DFT results

ThCr2Si2 in I4/mmm, hafnium at the thorium position (HfTh), on 1 of 5 sublattice sites by optB88-vdW => D(E) averaged from about 0.4 eV below to about 0.4 eV above EF 0.827 states/eV per atom, net spin magnetization integrated over the cell 0.001 Bohr magnetons, largest local spin magnetic moment μ_spin 2.061 Bohr magnetons
TiVC2 in P4/mmm by r2SCAN => lowest zone-centre optic mode frequency (negative when imaginary) 281.0 cm^-1
SiC(11-20) surface in P3m1, 9.3 Å thick by PBEsol => workfunction 4.82 eV [observed: SiC (alpha, P63mc): work function 4.6 eV (300 K)]
FeB-type TiSi(0 0 1) surface in Pnma, 9.9 Å thick by PBEsol => workfunction 4.14 eV
Ga6P5As in C2 by MACE-MPA-0 (machine-learned potential) (remark: without LO-TO splitting) => maximum zone-center phonon frequency (no LO-TO splitting) 358 cm^-1
In3Ga2P2As3 in R3m, neutral phosphorus-on-gallium antisite defect (PGa) (next to 4 As), calculated in a cell of 30 atoms by r2SCAN+D3(BJ) => calculated occupied-unoccupied gap 0.000 eV
alpha-GeTe(11-20) surface in R3m, 8.4 Å thick by PBEsol => E_vac − E_CBM 4.09 eV [observed: GeTe (R3m): electron affinity 4.2 eV (2e+20 carriers per cm³, from Al-Al2O3-GeTe junction, tunnelling)]
Si3H, 2D form, H → F in the outermost H layer by vdW-DF2 => IP 7.01 eV
1T-SnS2, 2D form, number of layers: 2 by LDA => E_vac − E_CBM 5.59 eV [observed: SnS2 (P-3m1): electron affinity 4.16 eV (single crystal, 300 K, slight surface contamination, possible band bending, XPS and IPES)]
B2NAs in C2/m, carbon at the nitrogen position (CN), 25% C doping by PBEsol+D3(BJ) => D(E) averaged from about 0.4 eV below to about 0.4 eV above EF 0.161 states/eV per atom
NiCu5(0 1 0) surface in Cmmm, 10.6 Å thick by PBEsol => D(E) averaged from about 0.2 eV below to about 0.2 eV above EF 0.416 states/eV per atom
InVO3 in Pnma by PBEsol => net magnetic moment μ 0.39 μB per atom
Hf2GeSiO8 in I-4 by PBEsol => unit-cell parameter a 4.803 Å, unit-cell edge length c 10.45 Å
B2 TiRu(1 1 0) surface, 8.6 Å thick by vdW-DF-cx => D(E) averaged from about 0.2 eV below to about 0.2 eV above EF 0.715 states/eV per atom
Mg2ZrO4 in I-42d, nitrogen at the oxygen position (NO), 12.5% N doping by HSE06@PBE => calculated occupied-unoccupied gap 2.553 eV, net spin magnetization integrated over the cell 1 Bohr magnetons, largest local spin magnetic moment μ_spin 0.271 Bohr magnetons
ordered Mg0.5Zn0.5O(0 1 0) surface in Pmc2_1, 17.0 Å thick by PW91 => calculated direct gap Eg,dir 2.056 eV [observed: Mg0.5Zn0.5O (alloy, P63mc): band gap 4.5 eV (film)]